Formula	Symmetry	System	Method	Computed Eg [eV]	lab value
SnSSe	P3m1, #156	ordering with P3m1 symmetry, 40% of pairs unlike	HSEsol	1.5	SnSSe (alloy, P-3m1): band gap 1.59 eV (nanostructure, diffuse reflectance)
ordered GaTe0.25Se0.75	P3m1, #156	-	GW (G0W0 from PBE)	1.2	-
SnAl2HfO6	R3, #146	-	HSE06@PBE	3.7	-
A-type Y2O3	-	+3% biaxial (11-20) strain at constant perpendicular cell length	MS2	4.3	unstrained Y2O3 (Ia-3): band gap 5.6 eV (approximate value)